Simulation summary

Ca4AuCu3 [Pmm2] by MS0 => density of states within about 0.2 eV of the Fermi level 0.537 states/eV per atom
tetragonal Ge2 Ru1 Ta5 [P-4m2], in the V5RuGe2 lattice by OFR2 => density of states within about 0.2 eV of the Fermi level 0.320 states/eV per atom
tetragonal Ga1 Mo1 Ni2 [P4/mmm] by HSE06 hybrid DFT => density of states within about 0.2 eV of the Fermi level 0.525 states/eV per atom, mean Fermi velocity 5.958 10⁵ m/s
cubic Cu1 Ru1 [Pm-3m] by optB86b-vdW => density of states within about 0.2 eV of the Fermi level 1.373 states/eV per atom, mean Fermi velocity 3.528 10⁵ m/s
orthorhombic Fe5 Pd4 Ru1 [Cmmm], -3% biaxial strain in (100), no Poisson relaxation by DFT (PBEsol) => density of states within about 0.2 eV of the Fermi level 0.893 states/eV per atom, spin polarisation near the Fermi level -8.06 %, largest spin moment on one atom 2.772 μB, mean in-plane stress, positive in tension -16.13 GPa
cubic Ir1 V2 [Fd-3m] by HSE06 hybrid DFT => density of states within about 0.2 eV of the Fermi level 0.378 states/eV per atom
orthorhombic Al1 Au1 Sr2 [Amm2] by r2SCAN+SOC => density of states within about 0.2 eV of the Fermi level 0.720 states/eV per atom, mean Fermi velocity 3.818 10⁵ m/s
monoclinic Ag1 In2 Ni1 [P2_1/m], in the NiAgSn2 lattice by DFT-LDA => density of states within about 0.2 eV of the Fermi level 0.524 states/eV per atom
Hf3S4Te2 [P3m1] by r2SCAN+D3(BJ) => density of states within about 0.2 eV of the Fermi level 0.189 states/eV per atom
hexagonal As1 C2 Mg1 Nb4 [P-6m2] by BEEF-vdW => density of states within about 0.2 eV of the Fermi level 0.396 states/eV per atom
trigonal Al4 Cu5 Ni1 [P3m1] by r2SCAN+rVV10 => density of states within about 0.2 eV of the Fermi level 0.421 states/eV per atom, spin polarisation near the Fermi level -20.25 %, largest spin moment on one atom 0.581 μB
V2InC [P63/mmc] by MS-PBEl => density of states within about 0.2 eV of the Fermi level 0.642 states/eV per atom
orthorhombic Ba1 Ge2 La1 [Cmcm] by r2SCAN meta-GGA => density of states within about 0.2 eV of the Fermi level 0.685 states/eV per atom
tetragonal Cu2 Mo1 Pt3 [P4/mmm], (001) in-plane biaxial strain of +1% by r2SCAN-L => density of states within about 0.2 eV of the Fermi level 0.637 states/eV per atom, energy relative to the unstrained cell 2.574 meV/atom, mean in-plane stress, positive in tension 1.928 GPa
rhombohedral Co1 Pd1 [R-3m], pressure: 9 GPa by BLYP+SOC => density of states within about 0.2 eV of the Fermi level 1.067 states/eV per atom, largest spin moment on one atom 1.808 μB, largest orbital moment on one atom, in size 0.096 μB; vs experiment: Co0.5Pd0.5 (alloy, Fm-3m) at ambient pressure: ordered moment = 1.97 μB (for Co, magnetic diffuse neutron scattering)
orthorhombic Cr1 Ir1 Te1 [Cmcm] by DFT-LDA => density of states within about 0.2 eV of the Fermi level 0.412 states/eV per atom
Ru2NiAl2 [I4mm], +1.2% uniaxial strain along [001] by r2SCAN meta-GGA => density of states within about 0.2 eV of the Fermi level 0.982 states/eV per atom, energy relative to the unstrained cell 1.004 meV/atom, uniaxial stress, positive in tension 2.103 GPa
hexagonal Ba1 Pb2 Rh3 [P6/mmm] by HSE06 hybrid DFT => density of states within about 0.2 eV of the Fermi level 0.263 states/eV per atom
orthorhombic Cu2 Ge1 O3 [Imm2] by DFT (PBEsol) => density of states within about 0.2 eV of the Fermi level 0.137 states/eV per atom
HfZrTaS6, sheet by DFT-LDA => density of states within about 0.2 eV of the Fermi level 0.353 states/eV per atom
tetragonal Ag1 Ga4 Ni1 [P4/mmm], uniaxial strain ∥ [001]: -1% by BEEF-vdW => density of states within about 0.2 eV of the Fermi level 0.411 states/eV per atom, uniaxial stress, positive in tension -0.464 GPa
Ni7Ga [I4/mmm] by BLYP => density of states within about 0.2 eV of the Fermi level 1.274 states/eV per atom, spin polarisation near the Fermi level -68.47 %, largest spin moment on one atom 0.457 μB
orthorhombic Co5 Mo1 Ta1 W1 [Amm2] by optB88-vdW => density of states within about 0.2 eV of the Fermi level 1.052 states/eV per atom, spin polarisation near the Fermi level 5.94 %, largest spin moment on one atom 0.460 μB
orthorhombic Ag4 Ni1 [Immm], in the AuAg4 lattice by optPBE-vdW => density of states within about 0.2 eV of the Fermi level 0.638 states/eV per atom
monoclinic Cs4 O4 Pt1 [C2/m], +3% biaxial strain in (001), no Poisson relaxation by BLYP => density of states within about 0.2 eV of the Fermi level 1.424 states/eV per atom
tetragonal As1 In3 Sb2 [I4/mmm], uniaxial strain ∥ [110]: +1.6% by DFT (PBEsol) => density of states within about 0.2 eV of the Fermi level 0.556 states/eV per atom, energy relative to the unstrained cell 1.710 meV/atom, uniaxial stress, positive in tension 1.700 GPa
trigonal Pt1 Se6 Sn1 Ti1 [P3m1], under uniaxial strain of +2% in the [1-100] direction, other dimensions fixed by r2SCAN+rVV10 => density of states within about 0.2 eV of the Fermi level 0.154 states/eV per atom
Nb5MoSn2 [P-4m2], -3% biaxial strain in the (001) plane, other dimensions held by SOGGA11 => density of states within about 0.2 eV of the Fermi level 0.884 states/eV per atom, energy relative to the unstrained cell 45.16 meV/atom, mean in-plane stress, positive in tension -13.11 GPa
cubic C2 Co6 Ga1 Mg1 [Fm-3m], without spin polarization by r2SCAN-L => density of states within about 0.2 eV of the Fermi level 0.818 states/eV per atom
FePd7 [Fm-3m] by HSE06 hybrid DFT => density of states within about 0.2 eV of the Fermi level 0.463 states/eV per atom, spin polarisation near the Fermi level -62.64 %, largest spin moment on one atom 3.820 μB
Ag3Sn [P63/mmc] by DFT (PBEsol) => density of states within about 0.2 eV of the Fermi level 0.270 states/eV per atom
NiAs-type AlAs [P6_3/mmc], (0001) in-plane biaxial strain of +1% by AM05 => density of states within about 0.2 eV of the Fermi level 0.187 states/eV per atom, mean Fermi velocity 7.197 10⁵ m/s, energy relative to the unstrained cell 1.218 meV/atom, mean in-plane stress, positive in tension 1.356 GPa